Volume: theory against experiment

Ag2CO3 (P21/m). Calculations give 12.33 Å³/atom with DFT-PBEsol, 13.2 Å³/atom with LAK, 13.53 Å³/atom with PET-OMat-S (machine-learned potential), 13.7 Å³/atom with hybrid DFT (HSE06), 11.6 Å³/atom with DFT (LDA), 12.07 Å³/atom with r2SCAN+rVV10+SOC, 13.64 Å³/atom with DFT-PBE and 12.21 Å³/atom with r2SCAN+D4. Measurements give 12.57 Å³/atom (diffraction).

C23H11F5O2S2 (P-1). Calculations give 10.51 Å³/atom with rVV10. Measurements give 11.21 Å³/atom (293 K, diffraction).

Mg5Pd10Si16 (F-43m). Calculations give 16.05 Å³/atom with DFT (r2SCAN). Experiment gives 16.09 Å³/atom (diffraction).

CaBO2(OH) (P21/c). Calculations give 10.58 Å³/atom with DFT (r2SCAN), 11.01 Å³/atom with MACE-MPA-0 (machine-learned potential), 10.95 Å³/atom with DFT-PBE and 10.67 Å³/atom with the RPA on the volume (on r2SCAN's orbitals). Measurements give 10.61 Å³/atom (diffraction).

C7H6N4O4 (P-1). Calculations give 9.36 Å³/atom with r2SCAN+rVV10. In the lab it is 10.07 Å³/atom (100 K, diffraction).

La2Sn5 (Cmmm). Calculations give 28.57 Å³/atom with DFT-PBE, 28.01 Å³/atom with r2SCAN+rVV10 and 28.5 Å³/atom with DFT (r2SCAN). In the lab it is 27.70 Å³/atom (293 K, diffraction).

Ba3Zn5In2O11 (F-43m). Calculations give 14.18 Å³/atom with DFT (r2SCAN) and 14.23 Å³/atom with hybrid DFT (HSE06). Measurements give 14.19 Å³/atom (diffraction).

HgSO4 (Pmn21). Calculations give 13.66 Å³/atom with PET-OMat (a learned potential that was trained on PBE), at its own relaxed structure and not DFT's, 12.2 Å³/atom with DFT (LDA), 12.85 Å³/atom with DFT (r2SCAN), 12.63 Å³/atom with HSE06+D3, 12.86 Å³/atom with vdW-DF-cx, 12.84 Å³/atom with DFT-PBEsol, 12.56 Å³/atom with r2SCAN+rVV10 and 13.16 Å³/atom with hybrid DFT (HSE06). Measurements give 12.59 Å³/atom (diffraction) and 12.65 Å³/atom (diffraction).